First-principles data

Compound  Space group  Case  experimental value  Theory  Remark  Calculated energy band gap [eV]
Ga3AlNAs3  R3m  -  -  DFT-HSE06  -  0.00
21R-SiC  R3m  +6.75% shear strain between [1-100] and [11-20]  unstrained SiC (21R, R3m): band gap 2.86 eV (4.2 K, indirect, exciton gap (exciton binding energy not added))  DFT-HSE06  -  2.09
CoNiPt2  P-6m2  -  -  DFT-PBEsol  -  0.00
Zn2GaMg  Pmma  uniaxial strain ∥ [001]: +1%  -  HSE12s+SOC  -  0.00
ordered Cd0.6Zn0.4S0.8Se0.2  Imm2  -  -  DFT-HSE06  -  0.56
N-niobium(V) oxide  -  biaxially strained by +3% in the (100) plane  Nb2O5 (phase not stated): band gap 3.4 eV (n-type)  optB86b-vdW  -  1.65
RbLi2CrO4  I-42m  opposite spins on successive (110) layers  -  DFT-r2SCAN  -  0.51
K3Li2Nb5O15  P4/mbm  -  K3Li2Nb5O15 (P4bm): band gap 3.2 eV (298 K)  DFT-r2SCAN  -  2.18
Ba2PrRuO6  P4/mmm  uniaxial strain ∥ [100]: +1.5%  -  DFT-HSE06  -  0.00
K2CdGe  Cmcm  under 1 GPa  -  DFT-HSE06  -  0.37
zirconium germanate (ZrGeO4)  P4/nbm  biaxially strained by +1% in the (001) plane  -  rev-vdW-DF2  -  3.56
ordered In0.2Ga0.2Al0.6Sb  Cm  biaxially strained by +1.6% in the (001) plane  -  GAM  doubtful: the gap is so narrow that the bands may be crossed or inverted  0.10
Sr3Cr2C8  R-3m  -  -  PBEsol+DMFT  -  0.00
CrCo2Te4  C2/m  -  -  PBEsol+SOC  -  0.00
C4H8N10O8  P-1  -  -  BLYP+D3  -  2.31
Hf2ZrSn2Se10  P-3m1  biaxially strained by +1% in the (0001) plane  -  r2SCAN+D3(BJ)  -  0.71
bismuth bromide (BiBr3)  P2_1/c  -  -  rev-vdW-DF2  -  2.61
thiourea (CH4N2S)  Pnma  under 4.5 GPa  -  DD-RSH-CAM  -  5.47
Ta2Se5  Pmmn  -2% biaxial strain in the (001) plane  -  MGGAC  -  1.09
ordered ZrSnS2.5Se1.5  P3m1  under 8 GPa  -  HSE06+D3  -  0.72
CoRu3Ni3  Imm2  -  -  HISS  -  0.00
C28H22O2S4  P2_1/c  under 1 GPa  -  RS-DDH  -  1.90
CuAg4Zn4  I4/mmm  on the lattice of AuAg4Zn4  -  HISS  -  0.00
K2NiF4-type Sr2CrO4  -  up-up-down spin configuration  Sr2CrO4 (I4/mmm): band gap 0.3 eV (film, in-plane optical conductivity)  DFT-HSE06  doubtful  0.61